Relaxed structures from a DFT study of Au on Sc's site in Sc2O3 (Ia-3)

They can include metastable forms and reference structures, such as a clean host or a free molecule. Learned potentials proposed many of the starting structures, and made any amorphous part.

A periodic cell (AuO48Sc31, charge -2), relaxed in DD-RSH-CAM with forces of up to 0.13 eV/Å left:
80
Lattice="0 0 -9.8336 0 9.8336 0 9.8336 0 0" pbc="T T T"
Sc 4.917 4.917 -9.827
Sc 4.908 9.829 -9.813
O 3.697 1.42 -9.113
O 6.3 3.61 -8.908
O 1.392 6.213 -8.908
O 8.417 8.532 -8.908
O 4.18 8.258 -8.745
O 8.89 1.391 -8.565
O 0.938 3.545 -8.552
O 1.185 8.86 -8.578
O 6.239 0.934 -8.46
O 3.613 4.006 -8.457
O 8.557 5.846 -8.471
O 5.905 6.25 -8.53
Sc 4.869 2.398 -7.752
Sc 9.825 7.369 -7.742
Sc 7.734 0.004 -7.396
Sc 2.097 4.924 -7.387
Sc 7.02 4.907 -7.388
Sc 9.829 2.471 -7.035
Sc 4.925 7.397 -7.044
Au 2.414 8.965 -6.965
O 8.543 3.989 -6.295
O 3.611 5.849 -6.309
O 6.23 8.909 -6.329
O 1.169 1.103 -6.214
O 5.891 3.571 -6.23
O 0.896 6.265 -6.215
O 8.888 8.457 -6.226
O 4.075 1.525 -6.114
O 8.386 1.303 -5.881
O 1.399 3.672 -5.861
O 6.302 6.227 -5.869
O 3.756 8.405 -5.533
Sc 2.475 2.105 -4.977
Sc 0.014 0.032 -4.947
Sc 4.952 0.088 -4.95
Sc 7.368 2.828 -4.933
Sc 4.914 4.915 -4.94
Sc 9.833 4.913 -4.927
Sc 2.448 6.98 -4.899
Sc 7.369 7.743 -4.931
O 6.325 1.325 -3.959
O 3.536 3.638 -3.976
O 8.442 6.218 -3.977
O 1.373 8.534 -3.983
O 0.942 1.377 -3.594
O 8.888 3.538 -3.625
O 3.989 6.272 -3.613
O 5.897 8.466 -3.629
O 3.629 0.966 -3.523
O 6.213 3.992 -3.545
O 1.289 5.858 -3.529
O 8.546 8.897 -3.548
Sc 4.918 2.466 -2.811
Sc 9.833 7.395 -2.826
Sc 2.108 0.004 -2.479
Sc 7.031 0.005 -2.47
Sc 2.826 4.916 -2.463
Sc 7.728 4.922 -2.465
Sc 0.01 2.459 -2.114
Sc 4.924 7.394 -2.128
O 8.543 0.958 -1.408
O 1.297 3.977 -1.405
O 6.212 5.86 -1.388
O 3.623 8.888 -1.434
O 5.893 1.389 -1.323
O 3.988 3.564 -1.317
O 8.89 6.304 -1.306
O 0.937 8.462 -1.334
O 8.456 3.632 -0.951
O 3.534 6.207 -0.963
O 6.339 8.532 -0.994
O 1.372 1.299 -0.95
Sc 9.817 0.011 -0.039
Sc 7.36 2.108 -0.015
Sc 2.487 2.801 -0.002
Sc 0.019 4.921 -0.015
Sc 7.366 7.021 -0.008
Sc 2.505 7.738 -0.008

A periodic cell (AuO48Sc31, charge +1, net moment 1 μB), relaxed in DD-RSH-CAM with forces of up to 0.15 eV/Å left:
80
Lattice="0 0 -9.8336 0 9.8336 0 9.8336 0 0" pbc="T T T"
Sc 7.373 7.038 -9.831
O 3.599 1.388 -9.058
O 6.293 3.637 -8.898
O 1.369 6.236 -8.889
O 8.491 8.545 -8.889
O 0.925 3.559 -8.551
O 6.226 0.953 -8.462
O 8.897 1.391 -8.55
O 3.612 3.987 -8.461
O 5.822 6.341 -8.538
O 8.517 5.864 -8.442
O 3.93 8.585 -8.439
O 1.331 8.899 -8.418
Sc 4.928 2.472 -7.776
Sc 9.814 7.341 -7.704
Au 2.724 0.004 -7.38
Sc 7.738 0 -7.377
Sc 2.102 4.917 -7.377
Sc 7.006 4.919 -7.378
Sc 9.813 2.495 -7.052
Sc 4.925 7.366 -6.975
O 1.331 0.938 -6.342
O 3.932 1.251 -6.318
O 8.516 3.972 -6.312
O 3.613 5.845 -6.295
O 6.228 8.883 -6.294
O 5.824 3.494 -6.216
O 0.926 6.277 -6.205
O 8.898 8.444 -6.205
O 8.491 1.29 -5.867
O 1.369 3.6 -5.866
O 6.293 6.198 -5.857
O 3.602 8.443 -5.696
Sc 2.45 2.108 -4.901
Sc 7.373 2.796 -4.924
Sc 4.906 4.902 -4.918
Sc 9.819 4.902 -4.913
Sc 2.434 6.979 -4.889
Sc 7.384 7.713 -4.914
Sc 4.949 9.799 -4.899
Sc 9.823 9.799 -4.897
O 6.305 1.285 -3.983
O 3.525 3.606 -3.991
O 8.45 6.207 -3.969
O 1.373 8.528 -3.957
O 0.952 1.384 -3.653
O 3.631 0.945 -3.559
O 8.877 3.527 -3.633
O 3.973 6.274 -3.607
O 5.876 8.443 -3.615
O 6.206 3.967 -3.543
O 1.278 5.845 -3.525
O 8.546 8.888 -3.535
Sc 4.921 2.462 -2.813
Sc 9.83 7.364 -2.796
Sc 2.118 0.001 -2.463
Sc 7.035 0.001 -2.462
Sc 2.809 4.917 -2.461
Sc 7.713 4.918 -2.461
Sc 9.828 2.471 -2.126
Sc 4.919 7.372 -2.11
O 8.546 0.947 -1.388
O 1.277 3.99 -1.397
O 6.206 5.868 -1.378
O 3.631 8.891 -1.363
O 5.874 1.392 -1.305
O 3.971 3.558 -1.313
O 8.876 6.308 -1.289
O 0.952 8.453 -1.269
O 1.374 1.308 -0.965
O 8.449 3.629 -0.952
O 3.525 6.227 -0.931
O 6.306 8.549 -0.94
Sc 4.953 0.029 -0.024
Sc 9.821 0.037 -0.026
Sc 7.385 2.122 -0.008
Sc 2.429 2.86 -0.032
Sc 4.906 4.932 -0.004
Sc 9.818 4.934 -0.01
Sc 2.449 7.726 -0.025
